DFT results

manganese(II) oxide [R-3m, no. 166], (0001)-plane biaxial strain: -2%; DFT-PBE; theoretical band gap: 0.9 eV; vs lab value: unstrained MnO (manganosite, Fm-3m): band gap 3.6 eV
Be3ZnSe4 [R3m]; DFT-PBEsol; theoretical band gap: 2.0 eV
CdPTe3 [C2/m, no. 12], (001)-plane biaxial strain: +3.6%; DFT-HSE06; theoretical band gap: 1.0 eV
PbCd3S2Se2 [Cm], -2% biaxial strain in the (100) plane; DFT-PBEsol; theoretical band gap: 0.7 eV
yttrium chloride [P63/m, no. 176]; GW (G0W0 from PBE); theoretical band gap: 6.2 eV
Cd2BVO6 [R3, no. 146]; rev-vdW-DF2; theoretical band gap: 2.1 eV
potassium tantalum niobium oxide (K2TaNbO6) [Pm, no. 6], -2.25% biaxial strain in (001), no Poisson relaxation; DFT-r2SCAN; theoretical band gap: 2.2 eV; vs lab value: unstrained KTa0.5Nb0.5O3 (alloy): band gap 3.6 eV
lanthanum scandium aluminum oxide (La2ScAlO6) [P4/mmm, no. 123], at a pressure of 4 GPa; DFT-HSE06; theoretical band gap: 4.3 eV
titanium orthosilicate [C2, no. 5], (001)-plane biaxial strain: +2%; HSE06+D3(BJ)-ATM; theoretical band gap: 5.5 eV
B2 LuIr [Pm-3m, no. 221], (001)-plane biaxial strain: +0.5%; WC; theoretical band gap: 0.0 eV
sodium tungstate [Cmcm, no. 63]; DFT-r2SCAN; theoretical band gap: 5.2 eV
gray tin (tin), at a pressure of 2 GPa; r²SCAN+D3(BJ); theoretical band gap: 0.0 eV; vs lab value: Sn (α, Fd-3m) at ambient pressure: band gap 0.0 eV (300 K)
Co2Ni2SiGe3 [Pm], -1% uniaxial strain along [010]; DFT-r2SCAN; theoretical band gap: 0.0 eV
InGaNSb [Pmm2, no. 25]; WC; theoretical band gap: 0.0 eV
indium gallium sulfide (InGaS3) [R32, no. 155]; HSE06@PBE; theoretical band gap: 1.3 eV; vs lab value: InGaS3 (P61): band gap 2.73 eV (imaging spectroscopic ellipsometry)
scandium yttrium gallium oxide (ScYGa2O6) [R32, no. 155], at a pressure of 4.5 GPa; DFT (LDA); theoretical band gap: 3.9 eV
WMoSe4 [P-6m2], +2% biaxial strain in the (0001) plane, other dimensions held; GW (G0W0 from PBE); theoretical band gap: 1.2 eV; vs lab value: Mo0.5W0.5Se2 (monolayer, P63/mmc): optical gap 1.57 eV (monolayer, 300 K, photoluminescence)
gallium aluminum oxide (Ga3AlO6) [Cm, no. 8], (010)-plane biaxial strain: -1.5%; HSE06@PBE; theoretical band gap: 4.7 eV; vs lab value: Al0.5Ga1.5O3 (alloy, monoclinic beta, C2/m): band gap 5.15 eV (film, XPS energy loss onset)
Ge3C [P3m1, no. 156]; AM05; theoretical band gap: 0.0 eV
silver mercury oxide (Ag2HgO2) [I4/mmm, no. 139]; DFT-PBEsol; theoretical band gap: 0.0 eV
strontium magnesium platinum oxide (Sr3MgPtO6) [R-3c, no. 167], under uniaxial strain of -2.4% in the [1-100] direction; HSE06@PBE; theoretical band gap: 4.3 eV
indium niobate [Cmmm, no. 65], (010)-plane biaxial strain: +3.6%; HSE06@PBE; theoretical band gap: 3.8 eV
B2S2Te [I41md, no. 109], at a pressure of 3 GPa; HSE06@PBE; theoretical band gap: 2.7 eV
PtCuAl2 intermetallic [P21, no. 4], +1.2% [100]/[010] shear strain; DFT-PBEsol; theoretical band gap: 0.0 eV